Formula  Space group  System  Functional  Remark  Result  experiment
NaS  F-43m  -  DFT-PBE  -  density 1.435 g/cm^3; mean NN distance 2.745 Å; lattice parameter a 6.340 Å; shortest distance between sodium and a neighbouring atom 2.745 Å  NaS (α, Na2O2 type, P-62m): density = 2.01 g/cm³
monoclinic CuAlCl4  P2/m  +2.4% uniaxial strain parallel to [100]  DFT (LDA)  -  electron effective mass 0.44 m_e  -
MnNi  Amm2  +2% uniaxial strain along [010]  optB88-vdW  -  net spin moment 0.00 μB/atom  -
Na4HgSb2  R-3m  -  PBE0  -  calculated direct gap E_g,dir 2.109 eV  -
Si-II  -  -  DFT-PBE  -  atomic volume 15.2 A^3/atom  Si (Fd-3m): volume = 20.02 Å³/atom (298 K, diffraction)
orthorhombic ReAl6  Cmcm  +2.4% uniaxial strain parallel to [100]  DFT-PBE  -  atomic volume 16.6 A^3/atom  -
trigonal ordered Mg0.5Zn0.5O  P3m1  under an applied pressure of 15 GPa  PBEsol+D4  -  calculated band-gap energy 1.88 eV  Mg0.5Zn0.5O (alloy): band gap = 4.5 eV (film, metastable solid solution)
TiZr3O8  I4/mmm  -  DFT-HSE06  -  calculated band-gap energy 3.31 eV  -
hexagonal Cs2S  P63/mmc  -  PW91  -  calculated direct gap E_g,dir 2.256 eV  -
monoclinic InAlO3  C2/m  +4.5% uniaxial strain parallel to [001]  WC  -  electron effective mass 0.27 m_e  -
rhombohedral ordered K0.5Li0.5Ta0.75Nb0.25O3  R3  -  DFT-PBEsol  doubtful  orientationally averaged effective hole mass (harmonic average) 1.965 m_e  -
epsilon-FeSi  -  -  revPBE  -  calculated band-gap energy 0.16 eV  band gap = 0.04 eV (approximate value, correlation-induced gap)
cubic RuCoAgAl  F-43m  -  SevenNet-0 (machine-learned potential)  -  formation enthalpy 0.20 eV atom⁻¹  -
monoclinic NbPdSi2  P21/m  under an applied pressure of 6 GPa  DFT-PBE  -  mean density of states in a window of roughly ±0.2 eV centred on E_F 0.391 states/eV per atom  -
rhombohedral Ni2OSe  R-3m  -  PET-OMat-S (machine-learned potential)  -  min. optical phonon freq. at Γ (imag. as negative) 132.1 cm⁻¹  -
rhombohedral NaNbO3  R3m  +6.75% shear, axes [1-100] and [11-20]  PET-OMat-S (machine-learned potential)  doubtful: the cells may differ in a second way, such as a distortion that only some of them made, so their differences needn't come from the stated change  E_strain 5.767 meV atom⁻¹; shear stress 2.438 GPa  -
trigonal CoTi  P-3m1  keeping the CoAl lattice  rVV10  -  mean density of states in a window of roughly ±0.2 eV centred on E_F 1.311 states/eV per atom; spin polarization P close to the Fermi level -43.44 %; maximum site-projected spin moment 1.740 μ_B  -
trigonal ScBAlN3  P3m1  -  DFT-PBE  -  calculated direct gap E_g,dir 2.715 eV  -
HgIn2Se4  I-4  +1.5% biaxial strain in the (001) plane  DFT-PBE  -  min. optical phonon freq. at Γ (imag. as negative) 42.47 cm⁻¹  -
tetragonal ZrSiTe  P4/nmm  -2% uniaxial strain parallel to [110]  PET-OMAD-S+D3(BJ) (machine-learned potential)  without LO-TO splitting  ω_max(Γ) 339 cm⁻¹  -
cubic VTiO3  Pm-3m  under an applied pressure of 4 GPa  DFT-PBEsol  -  net spin moment 0.60 μB/atom  -
B3 BeSe  -  +2% [110] uniaxial strain, lateral dimensions fixed  DFT-PBEsol  -  min. optical phonon freq. at Γ (imag. as negative) 487.1 cm⁻¹; one-third of the trace of the high-frequency dielectric tensor 6.100; mean long-wavelength refractive index 2.470  unstrained BeSe (F-43m): electronic permittivity = 6.1
WC-type NbN  -  -  DFT-PBEsol  -  formation enthalpy -1.56 eV atom⁻¹  NbN (phase not stated): formation enthalpy = -237.7 kJ/mol (298 K)
anatase TiO2  I41/amd  under biaxial strain of +2% in the (001) plane  DFT-PBEsol  -  lattice strain perpendicular to the (001) planes -2.776 %  -